Calculated properties

A neutral H interstitial in HfZrN2 (P-1) (32-atom cell, from the pure elements) was studied in GGA-PBE, where its E_form equals 1.36 eV.

A thin (11-20)-oriented layer of Ca2N (calcium subnitride) (~9 Å thick) was studied in r²SCAN+rVV10, where its E_vac − E_F equals 2.38 eV.

When MgTiO3 (R-3) is measured, the volume is 10.25 Å³/atom (diffraction). lithium niobate-type magnesium metatitanate was studied in GGA-PBEsol, where its average volume per atom equals 10.2 Å3/atom.

A neutral zirconium-on-germanium antisite (Zr_Ge) in ZrGeO4 (zirconium orthogermanate) (#65) (24-atom cell, chemical potentials of the pure elements) was studied in GGA-PBE (remark: doubtful: it includes the strain energy of another functional's geometry), where its E_form equals -5.12 eV.

Within GGA-PBEsol, substitutional gold on the copper site (Au_Cu) (next to 2 Al, 6 Cu and 4 Ni) in AlCu2Ni (#10) (+3.6% biaxial strain in the (010) plane (indexed on the ordered cell), 6.25% Au doping) is found to have a mean density of states in a window of roughly ±0.4 eV centred on E_F of 0.451 states/eV per atom.

A neutral tellurium vacancy (V_Te) in Mo3S6TaTe2 (#187) (supercell of 36 atoms) was studied in DFT-LDA, where its mean density of states in a window of roughly ±0.4 eV centred on E_F equals 0.245 states/eV per atom.

A neutral Rh vacancy in RhPt (R-3m) (32-atom cell, Rh-rich) was studied in GGA-PBEsol, where its E_form equals 1.48 eV.

Within GGA-PBE, Na2PNbS6 (R3) is found to have an average electron effective mass of 0.85 mₑ.

Within r²SCAN+D4, a two-dimensional crystal of InS (indium(II) sulfide) (#160) (4L) (remark: doubtful) is found to have an ionization energy of 6.15 eV.

Within RPBE+D3, As5In6Sb (#8) (remark: doubtful: it includes the strain energy of another functional's geometry) is found to have a formation enthalpy of -0.21 eV/atom.

BInP2 (11-20) (#160) (5.4 Å thick) was studied in PBEsol+D3(BJ), where its ionization energy equals 4.21 eV.

Within GGA-PBE, the (110) surface of rock-salt BaO (Fm-3m) (11.7 Å film) (remark: doubtful: it includes the strain energy of another functional's geometry) is found to have a γ_surf of 0.64 J/m².